| compound | space group | case | experiment | functional | mean atomic volume [Å³ per atom] |
|---|---|---|---|---|---|
| Fe3CrNb4 | P4/mmm | - | - | DFT (PBEsol) | 14.0 |
| MgCo2Si | Fm-3m | - | - | BEEF-vdW | 11.6 |
| Zr3Pb2O8 | C2/m | - | - | HSE06 hybrid DFT | 16.3 |
| MgCu3 | Pmmn | - | - | PET-MAD-S 1.6 (machine-learned potential) | 13.0 |
| Zr6C | P-31m | - | - | MS-PBEl | 21.2 |
| nickel (Ni) | - | (110)-plane biaxial strain: +1% | unstrained Ni (Fm-3m): volume 10.94 Å³/atom (293 K, diffraction) | OFR2 | 10.5 |
| Pb7SnSe4Te4 | Pm | - | - | GFN1-xTB (tight binding) | 27.3 |
| Tl2ScYSe4 | P2/m | - | - | r2SCAN meta-GGA | 27.7 |
| AlGa3In4As8 | P-4m2 | - | - | r2SCAN meta-GGA | 25.5 |
| CaFeSi2 | Cmcm | at 2.5 GPa | - | DFT (PBEsol) | 16.2 |
| Ti5C2N3 | Immm | (001)-plane biaxial strain: -3% | - | DFT (PBEsol) | 9.1 |
| In3Pt7 | C2/m | pressurized to 10 GPa | - | DFT (PBEsol) | 15.5 |